DFT results

| Formula | Symmetry | Functional | Result | experiment |
|---|---|---|---|---|
| Mo4O15Y2 | P21/c | r²SCAN+D4 | volume 15.7 A^3/atom | volume = 15.79 Å³/atom (293 K, diffraction) |
| BaMn2Sb2 | I4/mmm | PBEsol | formation enthalpy -0.33 eV/atom | - |
| orthorhombic platinum silicide | - | MS2 | formation enthalpy -0.56 eV/atom | formation enthalpy = -120 kJ/mol (298.15 K) |
| C14 Laves phase Fe2Nb | P63/mmc | PET-OMat (a learned potential that was trained on PBE), at its own relaxed structure and not DFT's | volume 13.1 A^3/atom | - |